Simulation summary

BaLuLiTe3 [P2_1/m] / TASK / calculated smallest direct gap 2.059 eV
C4H5NO4S [P-1], +2% biaxial strain parallel to (100), zero out-of-plane strain / HSE06+D3(BJ) / calculated smallest direct gap 4.965 eV
ordered PbSe0.5Te0.5 [Pmn2_1], fixed Sn2SeTe cell / HSE06 / calculated smallest direct gap 0.534 eV [measured: unstrained PbSe0.5Te0.5 (alloy, Fm-3m): band gap 0.3 eV (300 K, optical gap)]
AgGaClBr3 [P1] / HSE06 / calculated smallest direct gap 4.237 eV
BaAgBi [P6_3/mmc], (11-20) biaxial strain, ε = +1.5% / PBE0 (remark: doubtful: the k-points may have missed a band edge, or a crossing of bands) / calculated smallest direct gap 0.628 eV
Sc2Si4O11 [P-1], uniaxial [100] strain of +1.6%, laterally clamped / GW (G₀W₀@HSE06) / calculated smallest direct gap 7.699 eV
Cu3AgAl4O8 [R-3m] / HSE06 / calculated smallest direct gap 3.274 eV / shear modulus (Hill average) 77.48 GPa / Young's modulus (Hill average) 203.2 GPa / elastic constant C11 308.6 GPa / elastic constant C12 81.80 GPa / elastic constant C13 81.41 GPa
Ag3CuIn4Te8 [P-4] / revTPSS / calculated smallest direct gap 0.252 eV
C14H14N4O4 [P-1], under an applied pressure of 2 GPa / HSE06+D3 / calculated smallest direct gap 3.116 eV
BeP2 [P21/c], at 5 GPa / HSE06 / calculated smallest direct gap 1.717 eV / hole mass (harmonic mean over directions) 0.401 m_e
magnesium dicarbide [C2/m] / DD-PBE0 / calculated smallest direct gap 5.369 eV
Li2CdSiTe4 [I-42m], -2.25% uniaxial deformation along [001] / GLLB-SC / calculated smallest direct gap 2.277 eV